Computed values

GGA-PBEsol run on CdHg2Se2Te in Imm2 finished: volume per atom = 30 Å³/atom
SevenNet-0 (machine-learned potential) run on Ag5GaZr in P4/mmm finished: volume per atom = 19 Å³/atom
GGA-PBEsol run on C6Hf4MoNb in C2/m finished: volume per atom = 12 Å³/atom
HISS run on Cu2SnSiO6 in Pmm2 (remark: not the ground state) finished: volume per atom = 13 Å³/atom
LDA run on SiGe in Pmna finished: volume per atom = 21 Å³/atom
HSE06 run on C2V2Zr in Immm finished: volume per atom = 12 Å³/atom
AM05 run on RuTiW2 in Immm finished: volume per atom = 15 Å³/atom
r²SCAN+D3(BJ) run on Al4CdP4Se in R3m finished: volume per atom = 22 Å³/atom
r²SCAN run on MoNZr in P31m finished: volume per atom = 14 Å³/atom
EAM (force field) run on Ag4Pd2Pt3 in Fmm2 finished: volume per atom = 15 Å³/atom
GGA-PBEsol run on CsY2TlSe4 in P-6m2 finished: volume per atom = 29 Å³/atom
PBEsol+SOC run on Ga2Se2Te in I41md finished: volume per atom = 28 Å³/atom; vs experiment: volume = 28.26 Å³/atom (diffraction)
MACE-MPA-0 (machine-learned potential) run on Gd3MgO in Pm-3m (remark: not the ground state) finished: volume per atom = 24 Å³/atom
GGA-PBEsol run on AsF5Fr2O in I4mm finished: volume per atom = 21 Å³/atom
r²SCAN run on TiV2Si2 in P4/mbm finished: volume per atom = 14 Å³/atom
HSE06 run on Lu2Ni3Ru in R-3m finished: volume per atom = 15 Å³/atom